Ga2TeSe in P-3m1, trigonal by PBE+D4 → volume 27.1 Å3/atom
Cs2Pb2Cl3IBr2 in Pmm2, orthorhombic by PBEsol → volume 39.3 Å3/atom
Ni2MnGa in I4/mmm by PBE → volume 12.2 Å3/atom
BAs in P6_3/mmc, hexagonal by LDA → volume 17.7 Å3/atom; vs measured: BAs (F-43m): volume = 13.63 Å³/atom (diffraction)